DFT results

With HSE06, we obtain for Mg2N4SiTi in Pm a theoretical E_gap of 4.20 eV.
Calculations on Ga2NiRh3 in P-3m1 ([1-100] axis strained uniaxially by -1%) with BEEF-vdW yield an electronic DOS in a window of about ±0.2 eV centered on the Fermi energy of 0.803 states/eV per atom, a degree of spin polarisation around EF of -47.91 % and a largest atomic spin magnetic moment of 0.704 μ_B.
With PET-OMat-S (machine-learned potential), we obtain for AlAu2CuTe4 in Aem2 an atomic volume of 29.3 Å³/atom.
With r2SCAN, we obtain for Hf2SSe3 in P3m1 a harmonic mean of the directional hole effective masses of 0.281 mₑ.
With PET-OMAD-S (machine-learned potential), we obtain for Sr4Zn in I4/mmm (+2.4% biaxial strain in the (100) plane) an atomic volume of 43.6 Å³/atom.
With PBEsol, we obtain for Co4IrTa in F-43m ((001)-plane biaxial strain: -1.5%) a crystallographic density Dx of 14.45 g/cm^3, an average nearest-neighbour interatomic distance of 2.415 angstrom, a minimum first-shell distance around Co of 2.276 angstrom, a longest Co–neighbour distance in the first coordination sphere of 2.336 angstrom and a strain perpendicular to the (001) plane of 1.325 %.
With HSE06, we obtain for BiCuSn in R-3m an atomic volume of 24.6 Å³/atom.
With rSCAN, we obtain for Cs2O4ScY in P-3m1 a harmonic mean of the directional hole effective masses of 1.308 mₑ.
With SevenNet-l3i5 (machine-learned potential), we obtain for Mn4Fe2PbSn in P-4m2 (remark: not the ground state; doubtful: it relaxed to a cell whose proportions differ from the given one's by over 8%) an elastic stiffness constant C44 of 76.43 GPa and a νH of 0.286.
Calculations on AlPd6Te in P4/mmm with r2SCAN yield an E_form of -0.41 eV/atom.
With vdW-DF, we obtain for Cu3Au-type Cu3Pd (+2% strain along [001], no Poisson relaxation) an electronic DOS in a window of about ±0.2 eV centered on the Fermi energy of 0.353 states/eV per atom and a mean Fermi speed of 7.503 10⁵ m/s.
Calculations on Na2I3BrF2 in I4mm with PBEsol yield a harmonic mean of the directional hole effective masses of 0.914 mₑ, a G_VRH of 6.49 GPa, an isotropic Young's modulus in the Voigt–Reuss–Hill (VRH) scheme of 17.32 GPa, an elastic stiffness constant C11 of 23.90 GPa and an elastic stiffness constant C12 of 22.12 GPa.
Calculations on C14H8S2 in P21/c (external pressure of 4 GPa) with SCC-DFTB+LJ (tight binding) yield a conduction-band effective mass of 3.05 mₑ.
Experiment gives Ga3U (Pm-3m) an ordered moment of 0.7 μB (for U). Calculations on Ga3U in Pm-3m with LDA yield an electronic DOS in a window of about ±0.4 eV centered on the Fermi energy of 1.319 states/eV per atom and a largest atomic spin magnetic moment of 1.703 μ_B.
Calculations on BiGeRb in P63mc (strained +1.8% in shear between [1-100] and [0001]) with PBEsol yield an energy difference ΔE with respect to the unstrained lattice of 0.475 meV atom⁻¹ and a tangential stress of 0.241 GPa.
With SevenNet-0 (machine-learned potential), we obtain for In7P5Sb2 in R3m a bulk modulus of 44 GPa.
With PBEsol, we obtain for CoBiO in R-3m a net magnetization of 0.78 μB per atom.
Calculations on C6H8P2O4S in P21/m with rVV10 yield a theoretical min. direct gap of 1.295 eV.
Calculations on RuSi (ruthenium monosilicide) in Fm-3m with TM yield an atomic volume of 14.2 Å³/atom.
Calculations on SrLaAgSe3 in C2/m (+0.75% biaxial strain in the (010) plane) with PET-OMAD-S (machine-learned potential) yield an atomic volume of 27.5 Å³/atom.
With r2SCAN, we obtain for HfPbSe3 in Pm-3m a conduction-band effective mass of 0.22 mₑ.
With GAM, we obtain for Ag2LaO4 in I41/a a theoretical E_gap of 0.00 eV.
Calculations on Co4GaNi3 in P4/mmm with PBEsol yield an electronic DOS in a window of about ±0.2 eV centered on the Fermi energy of 1.290 states/eV per atom, a degree of spin polarisation around EF of -69.11 % and a largest atomic spin magnetic moment of 1.533 μ_B.
Calculations on Al4As4GaInN2 in C2/m with PET-OMat-S (machine-learned potential) (remark: without LO-TO splitting) yield a highest Γ-point phonon frequency of 504 1/cm.
Measurements on unstrained NbAs2 (C2/m) find a band gap of 0 eV (a metal, no gap). Calculations on NbAs2 (niobium diarsenide) in C2/m ((100)-plane biaxial strain: -3%) with MS2 yield a theoretical E_gap of 0.00 eV.
Calculations on AsSbSc2 in R-3m ((10-10)-plane biaxial strain: -0.75%) with HSE06 yield a theoretical E_gap of 0.00 eV.
In experiments on unstrained Ca3OSn (Pm-3m), the volume is 22.59 Å³/atom (diffraction). With PBEsol, we obtain for antiperovskite Ca3OSn ((110)-plane biaxial strain: -1.5%) an atomic volume of 21.3 Å³/atom.
Calculations on Ca2HfO4 in I4/mmm with BLYP yield an E_form of -3.40 eV/atom.
With r2SCAN, we obtain for RhSn4 in P3121 ((11-20)-plane biaxial strain: +2%) an electronic DOS in a window of about ±0.4 eV centered on the Fermi energy of 0.303 states/eV per atom, an energy difference ΔE with respect to the unstrained lattice of 8.096 meV atom⁻¹ and a ⟨σ∥⟩ (tension positive) of 2.701 GPa.
With PBEsol, we obtain for CuPdSn6 in R-3 (same cell size and shape as PdAuSn6) (remark: doubtful) an electronic DOS in a window of about ±0.2 eV centered on the Fermi energy of 0.437 states/eV per atom.
With PET-MAD-S 1.6 (machine-learned potential), we obtain for Au2Ga2LaMg2 in R-3m an E_form of -0.68 eV/atom.
With B1WC, we obtain for CaPb4Te5 in R-3m a theoretical min. direct gap of 1.548 eV.